DFT results

Compound	Symmetry	Case	Method	Remark	Result	experiment
LiFeF$_{4}$	I4$_{1}$/amd	-	PBE	not the ground state	maximum site-projected spin moment 3.845 Bohr magnetons	-
TiTaNb2Co8	P3m1	-	SevenNet-0 (machine-learned potential)	-	lowest Γ-point phonon frequency excluding acoustic modes (imaginary reported as negative) 55.96 1/cm	-
GaAl2N3	Pm	+1% uniaxial strain along [010]	LDA	-	m$_{e}$* 0.28 m_0	-
InGaAs2	C2	P-4m2 order	PBE	-	E − E(C2 ordering) 6.835 meV/atom	-
ordered Cd$_{0.5}$Zn$_{0.5}$Se$_{0.5}$Te$_{0.5}$	Ima2	-	SevenNet-0 (machine-learned potential)	-	E − E(Pmm2 ordering) 2.115 meV/atom	-
Al2AsBi	R3m	on the lattice of Al2AsSb	PBE	-	average nearest-neighbor distance 2.526 Å; ⟨d⟩ from the Bi site to its 4 NNs 2.670 Å	-
WMoTe4	-	sheet	rev-vdW-DF2	-	lowest Γ-point phonon frequency excluding acoustic modes (imaginary reported as negative) 72.99 1/cm	-
Mg$_{3}$Zn$_{3}$S$_{4}$Se$_{2}$	Cm	-	SevenNet-l3i5 (machine-learned potential)	without LO-TO splitting	maximum zone-center phonon frequency (no LO-TO splitting) 334 1/cm	-
LuInN2	P3m1	-	LDA	-	arithmetic mean of the Voigt and Reuss shear moduli 40.84 GPa; VRH-averaged elastic modulus E 111.1 GPa; C$_{11}$ 223.9 GPa; C$_{12}$ 129.5 GPa; C$_{13}$ 115.5 GPa	-
Pb$_{3}$Si	P-4m2	-	SevenNet-0 (machine-learned potential)	doubtful: it relaxed to a cell whose proportions differ from the given one's by over 8%	enthalpy of formation 0.44 eV per atom	-
NaO$_{3}$Br	P2$_{1}$3	-	PBEsol	-	mass density 3.373 g/cm3; average nearest-neighbor distance 1.826 Å; a-axis lattice constant 6.673 Å; ⟨d⟩ from the Br site to its 3 NNs 1.682 Å	density = 3.339 g/cm³ (cubic, single crystal, 298 K), a = 6.72 Å (G0_1 (NaClO3 type), diffraction)
ordered GeTe$_{0.25}$Se$_{0.75}$	R3m	under uniaxial strain of +3.6% in the [0001] direction, other dimensions fixed	PBEsol	-	average nearest-neighbor distance 2.669 Å; shortest center-to-vertex distance in the Ge coordination polyhedron 2.645 Å; maximum first-shell bond length around germanium 3.151 Å	-
LiAuF6	R-3	-0.8% biaxial strain in the (0001) plane	HSE06@PBE	-	theoretical band gap 4.40 eV	-
GeAs$_{2}$S$_{2}$Te$_{2}$	I-4m2	-	PET-OMat-S (machine-learned potential)	-	enthalpy of formation 0.13 eV per atom	-
K$_{4}$ZnBiAs	R3m	-	PET-OMAD-S (machine-learned potential)	-	arithmetic mean of the Voigt and Reuss shear moduli 3.08 GPa; VRH-averaged elastic modulus E 8.58 GPa; C$_{11}$ 22.00 GPa; C$_{12}$ 8.88 GPa; C$_{13}$ 6.63 GPa; C$_{33}$ 32.70 GPa	-
Sc$_{3}$LaB	Pm-3m	with the lattice vectors of Sc$_{3}$LaN	LDA	-	lowest Γ-point phonon frequency excluding acoustic modes (imaginary reported as negative) 21.37 1/cm	-
Zn2TeSe	P-4m2	+0.5% biaxial strain in the (100) plane	PBE	-	lowest Γ-point phonon frequency excluding acoustic modes (imaginary reported as negative) 59.69 1/cm	-
scheelite-type KTcO$_{4}$	-	under an applied pressure of 3 GPa	LDA	-	volume per atom 14.2 Å3/atom	KTcO4 (I41/a) at ambient pressure: volume = 16.99 Å³/atom (diffraction)
w-InN	-	ε$_{biax}$ = -1.5% in the (0001) plane	PBE	-	lowest Γ-point phonon frequency excluding acoustic modes (imaginary reported as negative) 81.11 1/cm	-
ScZnInO4	R3m	-	MACE-MPA-0 (machine-learned potential)	-	arithmetic mean of the Voigt and Reuss shear moduli 50.08 GPa; VRH-averaged elastic modulus E 133.7 GPa; C$_{11}$ 218.7 GPa; C$_{12}$ 130.9 GPa; C$_{13}$ 79.53 GPa; C$_{33}$ 204.6 GPa	-
ordered Mg$_{0.5}$Zn$_{0.5}$O	C2/m	-	SevenNet-l3i5+D3(BJ) (machine-learned potential)	-	volume per atom 9.7 Å3/atom	-
α-GaN	-	ε$_{biax}$ = +1.6% in the (11-20) plane	PET-MAD-S 1.6+D3(BJ) (machine-learned potential)	-	E(ε) − E(0) 7.092 meV/atom; mean in-plane stress σ$_{∥}$ (positive = tensile) 6.188 GPa	-
Pt$_{3}$Fe$_{3}$Co$_{2}$	P-4m2	-	PET-OMat-S (machine-learned potential)	-	arithmetic mean of the Voigt and Reuss shear moduli 71.74 GPa; VRH-averaged elastic modulus E 183.3 GPa; C$_{11}$ 198.9 GPa; C$_{12}$ 130.4 GPa; C$_{13}$ 95.90 GPa; C$_{33}$ 199.3 GPa	-
IrRuSi$_{2}$	Pmn2$_{1}$	-	PBE	-	enthalpy of formation -0.65 eV per atom	-
α-quartz-type BeF$_{2}$	-	ε$_{biax}$ = +0.75% in the (0001) plane	PBEsol	-	volume per atom 11.4 Å3/atom	unstrained BeF2 (P3121): volume = 11.21 Å³/atom (100 K, diffraction)
Mg2Ag3In3	P-6m2	+2.4% biaxial strain in the (0001) plane	PBE	-	volume per atom 21.4 Å3/atom	-
GeTi3O8	Pmmm	on the lattice of HfTi3O8	revPBE	-	m$_{h}$* (harmonic average over directions) 2.117 m_0	-
willemite-II Si$_{3}$N$_{4}$	-	-	HSE06@PBE	-	theoretical band gap 5.50 eV	Si3N4 (amorphous): band gap = 5.0 eV (298 K)
LiNiOS	P3m1	-	r2SCAN	-	theoretical band gap 0.00 eV	-
TaWMo$_{2}$N$_{4}$	P3m1	-1.5% uniaxial strain parallel to [0001]	PBEsol	-	volume per atom 10.0 Å3/atom	-
AgCu$_{2}$Ga	P4/mmm	-	MACE-MPA-0 (machine-learned potential)	doubtful: it relaxed to a cell whose proportions differ from the given one's by over 8%	enthalpy of formation -0.02 eV per atom	-
MgCdZn2O4	Pm	-	PBE	-	m$_{h}$* (harmonic average over directions) 0.537 m_0	-